First-principles data

We ran r2SCAN+D3(BJ) on AlB$_{3}$As$_{4}$ [Pmm2, no. 25] and found that its volume is 20.2 Å^3/atom.

We ran DFT-r2SCAN on Lu$_{2}$CoGa$_{8}$ [P4/mmm, no. 123] and found that its volume is 17.0 Å^3/atom.

We ran PBE0@PBE on Cs2Pb2Cl5Br [Cmmm] (+1.5% shear strain between [010] and [100]) and found that its computed E$_{g}$ (direct) is 3.267 eV.

We ran DFT-HSE06 on a 2D slab of MgBr$_{2}$ and found that its VBM depth below vacuum is 8.18 eV.

When Cu$_{6}$InBi [Pmm2, no. 25] ((001)-plane biaxial strain: +2.4%) is calculated with DFT-PBE, the DOS within ~0.2 eV of E$_{F}$ is 0.300 states/eV per atom, the strain energy per atom is 5.473 meV atom⁻¹ and the average of the two in-plane principal stresses (tension taken as positive) is 2.338 GPa.

When 15R-ZnS (external pressure of 12 GPa) is calculated with PET-OMat-S+D3(BJ) (machine-learned potential), the volume is 17.3 Å^3/atom. As measured, ZnS (15-layer polytype, R3m) at ambient pressure has a volume of 19.85 Å³/atom (diffraction).

We ran LDA (VWN) on rutile NbO$_{2}$ and found that its DOS within ~0.2 eV of E$_{F}$ is 0.496 states/eV per atom.

We ran DFT-r2SCAN on cubic perovskite CsCdBr$_{3}$ (same cell size and shape as CsGeBr$_{3}$) and found that its computed E$_{g}$ (direct) is 1.739 eV. As measured, unstrained CsCdBr3 (P63/mmc) has an optical gap of 4.1 eV (experimental value quoted from earlier work).

When a 2D slab of SbVSe$_{4}$ (uniaxially strained in-plane by +1.6%, normal to a shortest lattice vector, remaining dimensions unchanged) is calculated with HSEsol (remark: doubtful: this k-mesh is coarse for a metal), the work function is 5.91 eV.

When Ga$_{4}$TeSe$_{2}$S [P3m1, no. 156] (P3m1 ordering, 0% unlike pairs) is calculated with PBE+D3(BJ), the computed electronic band gap is 0.40 eV.

When TlVC2 [R3m] is calculated with PET-MAD-S 1.6 (machine-learned potential), the volume is 14.6 Å^3/atom.

When ScTa3Fe8 [P3m1] (spins ferromagnetic) is calculated with DFT-PBE, the formation enthalpy is -0.20 eV per atom.

When YPb$_{2}$TaO$_{6}$ [P4/mmm, no. 123] (external pressure of 8 GPa) is calculated with DFT-PBE, the change in cell volume is -4.937 %.

We ran DFT-PBE on WMo$_{3}$S$_{6}$Se$_{2}$ [Cm, no. 8] and found that its hole effective mass (harmonic mean over directions) is 0.789 mₑ.

We ran DFT-PBEsol on Cs$_{2}$HgS$_{2}$O$_{6}$ [R$\bar{3}$m, no. 166] (remark: without LO-TO splitting) and found that its highest phonon wavenumber at q = 0 (without LO–TO splitting) is 922 cm⁻¹.

We ran PBE+D3(BJ) on WMo$_{3}$S$_{8}$ [Pmm2, no. 25] ((010)-plane biaxial strain: +3%) and found that its volume is 18.2 Å^3/atom.

We ran DFT-PBE on MoTiBa2O6 [P4/mmm] (under biaxial strain of -1.5% in the (001) plane) and found that its lattice constant a is 3.965 Å, its lattice constant c is 8.239 Å, its mass per unit volume is 6.595 g cm⁻³, its average nearest-neighbour interatomic distance is 2.158 Å, its minimum distance from Mo to its nearest neighbors is 1.983 Å and its longest Mo–neighbour distance in the first coordination sphere is 2.081 Å.

We ran rev-vdW-DF2 on WVSe2Te2 [P-6m2] and found that its mass per unit volume is 7.892 g cm⁻³, its average nearest-neighbour interatomic distance is 2.621 Å, its lattice constant a is 3.409 Å, its lattice constant c is 13.54 Å and its mean V-site bond distance (CN = 6) is 2.674 Å.

We ran DFT-PBE on In$_{2}$CN [P4/mmm, no. 123] and found that its volume is 13.6 Å^3/atom.

When RuO$_{4}$ [C2/c, no. 15] ((100) in-plane biaxial strain of +1.5%, no out-of-plane cell relaxation) is calculated with HSEsol, the computed electronic band gap is 3.53 eV.

When CsMgI$_{3}$ [P6$_{3}$/mmc, no. 194] is calculated with DFT-PBE, the volume is 43.7 Å^3/atom.

When H$_{2}$O [P4$_{2}$nm, no. 102] is calculated with PBEsol+D3 (remark: doubtful: it includes the strain energy of another functional's geometry), the total energy with respect to the I41/amd structure is 1.51 meV atom⁻¹.

When ErNbO4 (erbium niobate) [I-4m2] is calculated with DFT-r2SCAN, the DOS spin polarization near E$_{F}$ is -99.99 % and the highest spin magnetic moment among all atomic sites is 2.932 μB.

When Ga$_{3}$AlB$_{2}$N$_{6}$ [Amm2, no. 38] (external pressure of 0.5 GPa) is calculated with rev-vdW-DF2, the longest Al–neighbour distance in the first coordination sphere is 1.790 Å and the change in cell volume is -1.689 %.